First-principles data

## NiFe₇ (No. 12), biaxial ε_∥ = -2%, (001) plane
DFT (LDA) results
longest distance from Ni to its first shell of neighbours: 2.403 Å
strain normal to the (001) plane: 1.331 %

## Ti₃LiO₄ (No. 65), at a pressure of 10 GPa
SevenNet-0 (machine-learned potential) results
volume: 8.8 Å³ per atom

## HgCsBr₃ (No. 221)
PET-OMat-S+D3(BJ) (machine-learned potential) results
formation energy: -1.26 eV per atom

## Mo₂SeTe₃ (No. 6)
r²SCAN+D3(BJ) results
volume: 24.5 Å³ per atom

## magnesium zirconium trioxide (No. 12)
B3LYP results
calculated band gap: 5.98 eV

## τ-MnAl
DFT-PBEsol results
lowest optical phonon at the zone centre (negative if imaginary): 287.6 cm⁻¹

## Zn₂PdRu (No. 25)
DFT (LDA) results
bulk modulus: 202 GPa

## wurtzite cadmium(II) telluride
DFT-PBE results
volume: 35.9 Å³ per atom
observed: CdTe (F-43m): volume 34.01 Å³/atom (diffraction)

## titanium monosilicide (No. 65), -3% uniaxial deformation along [001]
DFT-PBEsol results
lattice constant a: 3.670 Å
lattice constant b: 4.148 Å
lattice constant c: 3.673 Å
density: 4.512 g/cm³
mean distance to the nearest neighbour: 2.596 Å
shortest distance from Ti to its first shell of neighbours: 2.596 Å
observed: unstrained TiSi (orthorhombic, Pnma): density 4.32 g/cm³ (theoretical density)

## Ti₂PbCaO₆ (No. 99)
DFT-HSE06 results
calculated smallest direct gap: 4.283 eV

## HgCdTe₂ (No. 123)
MACE-MPA-0 (machine-learned potential) results
elastic constant C44: 13.60 GPa
Poisson's ratio (Hill average): 0.334
longitudinal speed of sound in a polycrystal: 2.817 km/s
transverse speed of sound in a polycrystal: 1.408 km/s
elastic Debye temperature: 152.3 K

## InScN₂ (No. 123)
DFT-PBE results
bulk modulus: 177 GPa

## In₃YN₄ (No. 221)
DFT (LDA) results
shear modulus (Hill average): 110.8 GPa
Young's modulus (Hill average): 276.7 GPa
elastic constant C11: 314.6 GPa
elastic constant C12: 118.0 GPa
elastic constant C44: 120.0 GPa

## NbYSi₄ (No. 139)
DFT-PBE results
density of states within about 0.2 eV of the Fermi level: 0.598 states/eV per atom

## SnGeS2 (Cm), -0.75% biaxial strain in the (001) plane
DFT (LDA) results
volume: 20.7 Å³ per atom

## CoRh (No. 166), +2% uniaxial deformation along [1-100]
CHGNet 0.3.0 (machine-learned potential) results
volume: 12.8 Å³ per atom

## Sn₃S₂Se₄ (No. 146), at a pressure of 2 GPa
PET-MAD-S 1.6+D3(BJ) (machine-learned potential) results
volume: 23.7 Å³ per atom

## Si₂C₃ (No. 74)
DFT-PBEsol results
longest distance from C to its first shell of neighbours: 1.734 Å

## GaTlZnO₄ (No. 160), at a pressure of 4.5 GPa
SCAN results
hole mass (harmonic mean over directions): 0.894 m_e

## Zr2TaC3 (P-3m1)
PW91 results
density of states within about 0.2 eV of the Fermi level: 0.256 states/eV per atom

## AuCuSb (No. 129)
DFT (LDA) results
remark: doubtful
density of states within about 0.4 eV of the Fermi level: 0.363 states/eV per atom

## PtHfS₂Se₂ (No. 10)
rVV10 results
formation energy: -0.89 eV per atom

## VTaS₅ (No. 38)
DFT-PBEsol results
net magnetic moment: 0.07 μB per atom

## InGaNSb (R3m)
optB88-vdW results
density of states within about 0.2 eV of the Fermi level: 0.223 states/eV per atom
shear modulus (Hill average): 21.66 GPa
Young's modulus (Hill average): 58.05 GPa
elastic constant C11: 93.61 GPa
elastic constant C12: 46.21 GPa
elastic constant C13: 39.04 GPa